| crystal | symmetry | method | remark | result | experiment |
|---|---|---|---|---|---|
| B2 NiTi | Pm-3m | PBEsol | - | bulk modulus 177 GPa | bulk modulus 140 GPa (B2) |
| thenardite (Na2SO4) | Fddd | revPBE | - | electronic permittivity 2.17 | - |
| InCl3 | C2/m | PBE | - | formation energy -1.1 eV per atom | formation enthalpy -128.4 kcal/mol (298 K) |
| KCu4AsS4 | P21 | B3LYP | it relaxed far from the starting structure | lattice constant a 6.753 Å; lattice constant b 6.690 Å; lattice constant c 10.296 Å; cell angle β 106.16 degrees | - |
| Mg3SrSiN4 | I41/a | MS2 | - | lattice constant a 11.503 Å; lattice constant c 13.516 Å | a = 11.495, c = 13.512 Å (293 K, diffraction) |
| orpiment (As2S3) | P21/c | r2SCAN | - | calculated least direct gap 2.50 eV | As2S3 (phase not stated): smallest direct gap 2.8 eV (single crystal, absorption) |
| Ta2Mn3O8 | I41/a | HSE06 | - | formation energy -2.5 eV per atom | - |
| Pb3BiP3O12 | Cc | HSEsol | - | formation energy -2.0 eV per atom | - |